Calculated properties

We ran PET-OMAD-S (machine-learned potential) on Mg2Cd3S4Se [R3m, No. 160] (remark: without LO-TO splitting) and found that its top zone-centre optical mode is 367 cm⁻¹. We ran MACE-MPA-0 (machine-learned potential) on SrCaY2Au4Zn4 [C2/m, No. 12] ((001) biaxial strain, ε∥ = +2.4%, ε⊥ = 0) (remark: without LO-TO splitting) and found that its top zone-centre optical mode is 149 cm⁻¹. When C2H6Zn [P2_1/c, No. 14] (P = 0.5 GPa) is calculated with PET-OMat-S+D3(BJ) (machine-learned potential) (remark: without LO-TO splitting), the top zone-centre optical mode is 3067 cm⁻¹. We ran PBEsol on V3W [Fm-3m, No. 225] (remark: without LO-TO splitting) and found that its top zone-centre optical mode is 287 cm⁻¹. We ran r2SCAN on SnSi9 [I-4] (remark: without LO-TO splitting) and found that its top zone-centre optical mode is 505 cm⁻¹. We ran PET-OMAD-S (machine-learned potential) on MgZn3S2Te2 [Amm2, No. 38] (remark: without LO-TO splitting) and found that its top zone-centre optical mode is 334 cm⁻¹. When Cd3Zn4Se7 [R3m, No. 160] (under biaxial strain of -1% in the (0001) plane) is calculated with Stillinger-Weber (force field) (remark: without LO-TO splitting), the top zone-centre optical mode is 327 cm⁻¹. We ran r2SCAN on La2ZnAl3 [R-3m] (on the lattice of Sc2ZnAl3) (remark: without LO-TO splitting) and found that its top zone-centre optical mode is 451 cm⁻¹. When B1 gallium mononitride ((111) biaxial strain, ε∥ = -3%, ε⊥ = 0) is calculated with r2SCAN (remark: without LO-TO splitting), the top zone-centre optical mode is 335 cm⁻¹. In experiments on unstrained GaN (F-43m), the highest zone-centre phonon is 552 cm⁻¹. We ran PBEsol on Sn3Ge3Si2 [R3m, No. 160] (remark: without LO-TO splitting) and found that its top zone-centre optical mode is 334 cm⁻¹. We ran HSE06 on AgSnSb2 [Cmmm, No. 65] (remark: without LO-TO splitting) and found that its top zone-centre optical mode is 130 cm⁻¹. We ran PBEsol on Cu3Au-type VPt3 (ε_[111] = -1%, uniaxial) (remark: without LO-TO splitting) and found that its top zone-centre optical mode is 193 cm⁻¹.